Cd2SeTe [P3m1], (11-20) surface, 8.9 Å film by PBEsol -> CBM depth below vacuum 4.1 eV
zincblende BP [#216], (1 1 0) facet, 20.8 Å thick film by rev-vdW-DF2 -> CBM depth below vacuum 5.3 eV
rocksalt MgO, (0 0 1) facet, 4.2 Å thick film by HSE06@PBE -> CBM depth below vacuum 1.6 eV; vs experiment: MgO (Fm-3m): electron affinity 1 eV
InGaSb2 [P3m1], (11-20) surface, 9.1 Å film by HSEsol -> CBM depth below vacuum 3.8 eV
Cd5MgS5Se [P31m], (10-10) surface, 6.2 Å film by r²SCAN+D3(BJ)-ATM -> CBM depth below vacuum 3.7 eV
Mg2ZnO3, (001)-oriented film, ~9 Å thick ({110} of the parent cubic lattice) by HSE06 -> CBM depth below vacuum 2.7 eV
MgCd3O4 [Amm2], (010) surface, 8.6 Å film by PBEsol -> CBM depth below vacuum 4.6 eV
wurtzite GaN [#186], (10-10) facet, 5.5 Å thick film by RPBE -> CBM depth below vacuum 3.6 eV; vs experiment: electron affinity 4.06 eV ((10-10) face, scanning tunnelling spectroscopy in vacuum)
antifluorite Li2Te [#225], (1 1 1) facet, 11.2 Å thick film by LDA -> CBM depth below vacuum 1.8 eV
tetragonal TiGeO4 [#88], (0 0 1) facet, 7.7 Å thick film by LDA -> CBM depth below vacuum 4.9 eV
zinc-blende AlAs [F-43m], (110) surface, 22.3 Å film by revTPSS -> CBM depth below vacuum 4.4 eV; vs experiment: AlAs (zincblende, F-43m): electron affinity 3.5 eV (298 K)
trigonal CaBe2As2 [#164], (11-20) facet, 11.4 Å thick film by SCAN -> CBM depth below vacuum 2.7 eV
Sn2PtS2Se4 [Cm], sheet, 2 layers by PBE0@PBE (remark: doubtful) -> CBM depth below vacuum 4.5 eV
Al2NP [P3m1], (11-20) surface, 3.4 Å film by HSE06 -> CBM depth below vacuum 2.8 eV
orthorhombic GaAlN2 [#31], (1 0 0) facet, 7.9 Å thick film by PBE+D3(BJ) -> CBM depth below vacuum 3.5 eV
Na3PS4, (001)-oriented film, ~14 Å thick, indexed on the ordered crystal's axes by PBE -> CBM depth below vacuum 3.4 eV
monoclinic Bi3SbSeTe5 [#8], freestanding sheet, 3-layer slab by r²SCAN+D3(BJ) (remark: doubtful) -> CBM depth below vacuum 4.2 eV
monoclinic Ga4GeS8 [#12], (1 1 0) facet, 7.0 Å thick film by HSEsol (remark: doubtful: the cells may differ in a second way, such as a distortion that only some of them made, so their differences needn't come from the stated change) -> CBM depth below vacuum 4.2 eV
rhombohedral SrCa4S5 [#166], (11-20) facet, 6.1 Å thick film by PBEsol -> CBM depth below vacuum 2.5 eV
ferroelectric LiNbO3, (11-20) facet, 10.4 Å thick film by PBE -> CBM depth below vacuum 3.5 eV; vs experiment: LiNbO3 (R3c): electron affinity 1.5 eV
trigonal InGa3As2Sb2 [#156], (11-20) facet, 4.3 Å thick film by r2SCAN -> CBM depth below vacuum 3.8 eV
cubic MgLiBi [#216], (1 1 0) facet, 4.6 Å thick film by PBE (remark: doubtful: the cells may differ in a second way, such as a distortion that only some of them made, so their differences needn't come from the stated change) -> CBM depth below vacuum 3.1 eV
perovskite BaZrS3 [#62], (1 0 0) facet, 14.2 Å thick film by PBEsol -> CBM depth below vacuum 4.8 eV
rhombohedral InScZnO4 [#160], (11-20) facet, 6.8 Å thick film by PW91 -> CBM depth below vacuum 3.4 eV